Calculated properties

Within LDA (VWN), HfIn2Al (space group I-4m2, tetragonal) is found to have a density of states within about 0.2 eV of the Fermi level of 0.338 states/eV per atom and a mean Fermi velocity of 6.637 10⁵ m/s.

hexagonal MgB2 was studied in DFT-LDA, where its volume equals 9.2 Å³/atom. When it is measured, the volume is 9.68 Å³/atom (diffraction).